DFT results

| compound | symmetry | theory | mean atomic volume [Å³ per atom] | measured |
|---|---|---|---|---|
| In₅P₄As | Imm2 | DFT (PBE) | 27 | - |
| HfSnS4 | Pc | MACE-MPA-0 (machine-learned potential) | 21 | - |
| TiF2Cl2 | Cmmm | PET-MAD-S 1.6+D3(BJ) (machine-learned potential) | 23 | - |
| tetragonal perovskite SrHfO₃ | - | DFT (PBE) | 14 | - |
| Cd₃ZnTeSe₃ | Amm2 | AM05 | 28 | - |
| HfTi₃NbN₅ | Imm2 | r2SCAN meta-GGA | 10 | - |
| InGaAlAs₃ | P3m1 | MACE-MPA-0+D3(BJ) (machine-learned potential) | 25 | - |
| In₆P₂As₂BiSb | C2 | DFT (PBEsol) | 30 | - |
| vacancy-ordered double perovskite Cs₂SnCl₆ | - | r2SCAN meta-GGA | 32 | volume = 30.78 Å³/atom (diffraction) |
| BiSbTe₃ | R3m | PET-OMAD-S+D3(BJ) (machine-learned potential) | 31 | - |
| ZrTiSi₄ | Amm2 | r2SCAN meta-GGA | 15 | - |
| 4H-Ag | P63/mmc | DFT (PBEsol) | 17 | volume = 18.04 Å³/atom (diffraction) |
| Si₃GeC₂ | Cm | PET-OMat-S (machine-learned potential) | 14 | - |
| Al₆PAs₅ | Pm | r2SCAN meta-GGA | 22 | - |
| SnSi₂ | I4̄m2 | DFT (PBEsol) | 24 | - |
| HfZrTiGeO8 | P222 | PBEsol+U | 10 | - |
| ScAlO₃ | R3c | DFT (PBE) | 10 | ScAlO3 (Pnma): volume = 9.30 Å³/atom (293 K, diffraction) |
| GeSiAs₂O | Cc | DFT (PBEsol) | 20 | - |
| HfZrO₄ | Pc | MACE-MPA-0 (machine-learned potential) | 12 | - |
| Ti2CN | R-3m | r2SCAN meta-GGA | 10 | - |
| Ga₃Al₂As₅ | R3m | MACE-MPA-0+D3(BJ) (machine-learned potential) | 23 | - |
| ZrO₂ | Pnma | rigid-ion Morse (force field) | 12 | ZrO2 (P21/c): volume = 11.73 Å³/atom (298 K, diffraction) |
| Al₂PAs | Cm | PET-OMAD-S (machine-learned potential) | 22 | - |
| Y₃Ru | Pnma | DFT (PBEsol) | 26 | - |
| VAg₃ | Pm3̄m | MACE-MPA-0 (machine-learned potential) | 18 | - |
| petedunnite (CaZnSi2O6) | C2/c | PET-OMat-S (machine-learned potential) | 12 | volume = 11.10 Å³/atom (298 K, diffraction) |
| Zn₃S₂Se | Imm2 | DFT (PBEsol) | 20 | - |
| YAlF₆ | P4/mmm | DFT (PBEsol) | 16 | - |
| AlGaSb2 | P-4m2 | DFT (PBE) | 30 | - |
| Fe₂SeTe | P6̄m2 | PET-OMat-S (machine-learned potential) | 18 | - |
| Na₃P | Immm | PET-MAD-S 1.6 (machine-learned potential) | 21 | Na3P (P63/mmc): volume = 23.32 Å³/atom (165 K, diffraction) |
| TiWGe₂Si₂ | F222 | SevenNet-l3i5 (machine-learned potential) | 15 | - |